Calculated properties

cubic TaAgO3 (space group Pm-3m), +3% biaxial strain in the (001) plane
functional: LDA
hole conductivity effective mass (directional harmonic mean): 1.545 m0

Cu2O (space group Pn-3m)
functional: PBE
hole conductivity effective mass (directional harmonic mean): 0.441 m0
experiment: hole mass 0.58 m_e (cuprite)

rhombohedral SnMg4Se4Te (space group R3m)
functional: rev-vdW-DF2
hole conductivity effective mass (directional harmonic mean): 0.611 m0

2H β-GaSe, at 1.5 GPa
functional: LDA
hole conductivity effective mass (directional harmonic mean): 0.184 m0
experiment: GaSe (hexagonal, P63/mmc) at ambient pressure: hole mass 0.8 m_e (in the basal plane)

InAlO3 (space group R-3c)
functional: PBEsol
hole conductivity effective mass (directional harmonic mean): 1.738 m0

monoclinic GaMgNaO3 (space group C2/c)
functional: PBE
hole conductivity effective mass (directional harmonic mean): 2.616 m0

tetragonal perovskite TiBaO3
functional: PBEsol
remark: doubtful
hole conductivity effective mass (directional harmonic mean): 1.252 m0

La2ScInO6 (space group P21/c)
functional: r²SCAN+SOC
hole conductivity effective mass (directional harmonic mean): 1.173 m0

orthorhombic BAl2P2As (space group Imm2)
functional: PBEsol
hole conductivity effective mass (directional harmonic mean): 0.298 m0

trigonal AlGaSeS (space group P3m1)
functional: PBE+D3(BJ)
hole conductivity effective mass (directional harmonic mean): 0.413 m0
polycrystalline shear modulus in the Voigt-Reuss-Hill approximation: 20.15 GPa
Young's modulus (Voigt–Reuss–Hill average): 50.26 GPa
elastic stiffness coefficient c11: 101.6 GPa
elastic stiffness coefficient c12: 26.86 GPa

monoclinic AlGaO3 (space group Cm), -2% biaxial strain in the (001) plane
functional: PBE
hole conductivity effective mass (directional harmonic mean): 3.056 m0
energy relative to the unstrained structure: 9.199 meV atom⁻¹
mean in-plane stress (negative in compression): -6.870 GPa

trigonal AlInN2 (space group P3m1)
functional: PBE
hole conductivity effective mass (directional harmonic mean): 0.490 m0

hexagonal LiKS2 (space group P6_3/mmc)
functional: PBEsol
hole conductivity effective mass (directional harmonic mean): 0.983 m0

B12PbSn (space group P4/mmm), at 12 GPa
functional: LDA
remark: doubtful
hole conductivity effective mass (directional harmonic mean): 0.383 m0

monoclinic In2CdSe2Te2 (space group C2), -3% uniaxial strain along [100]
functional: LDA
hole conductivity effective mass (directional harmonic mean): 0.103 m0
energy relative to the unstrained structure: 5.509 meV atom⁻¹
axial stress under uniaxial loading (tensile positive): -1.952 GPa

tetragonal VBi2AsO8 (space group I-4), -0.8% biaxial strain in the (110) plane
functional: PBE
remark: doubtful
hole conductivity effective mass (directional harmonic mean): 1.216 m0

InB5N6 (space group P-62m)
functional: revTPSS
remark: doubtful
hole conductivity effective mass (directional harmonic mean): 0.734 m0

monoclinic AlInSc3N5 (space group C2/m)
functional: PBE
remark: doubtful
hole conductivity effective mass (directional harmonic mean): 0.474 m0

monoclinic Ag5Li3O4 (space group C2/m)
functional: PBEsol
hole conductivity effective mass (directional harmonic mean): 0.835 m0
polycrystalline shear modulus in the Voigt-Reuss-Hill approximation: 11.53 GPa
Young's modulus (Voigt–Reuss–Hill average): 32.28 GPa
VRH Poisson's ratio: 0.400
polycrystalline longitudinal elastic wave velocity vl: 3.388 km/s

V2MnCoP2 (space group R3m)
functional: PBE+U
hole conductivity effective mass (directional harmonic mean): 0.726 m0

GeSi2N4 (space group P21/m)
functional: revPBE+D3(BJ)
hole conductivity effective mass (directional harmonic mean): 1.133 m0

CsCl-type KI, +1.6% biaxial strain in the (110) plane
functional: rSCAN
hole conductivity effective mass (directional harmonic mean): 0.852 m0

trigonal Ca2AsCl (space group P3m1)
functional: PBE+D3
remark: doubtful
hole conductivity effective mass (directional harmonic mean): 0.992 m0

PbHgSSe (space group P3m1)
functional: PBE+U
hole conductivity effective mass (directional harmonic mean): 0.731 m0

trigonal GeBi3SbS7 (space group P3m1), -2% biaxial strain in the (0001) plane
functional: LDA
remark: doubtful: the gap is so narrow that the bands may be inverted
hole conductivity effective mass (directional harmonic mean): 0.114 m0

ZrHfS4, two-dimensional (2D) nanosheet, +2% biaxial strain in its plane
functional: LDA
hole conductivity effective mass (directional harmonic mean): 0.239 m0

orthorhombic ZnMgO2 (space group Pmc2_1), +1.6% uniaxial strain along [100], other dimensions held
functional: r²SCAN
remark: doubtful
hole conductivity effective mass (directional harmonic mean): 1.166 m0

tetragonal TiAl2BaO6 (space group P4/mmm)
functional: SCAN
hole conductivity effective mass (directional harmonic mean): 1.910 m0

IF3 (space group Cmc21), +1.5% shear strain between [001] and [010]
functional: rev-vdW-DF2
hole conductivity effective mass (directional harmonic mean): 1.430 m0
energy relative to the unstrained structure: 0.101 meV atom⁻¹
shear stress: 0.135 GPa

Pb2SnI6 (space group P3m1)
functional: LDA
hole conductivity effective mass (directional harmonic mean): 0.965 m0

rhombohedral Cu3AgO2 (space group R-3m)
functional: PBE
hole conductivity effective mass (directional harmonic mean): 0.592 m0

orthorhombic Li2Ge2O5 (space group Ccc2), on the lattice of Li2Si2O5
functional: PBE
hole conductivity effective mass (directional harmonic mean): 2.774 m0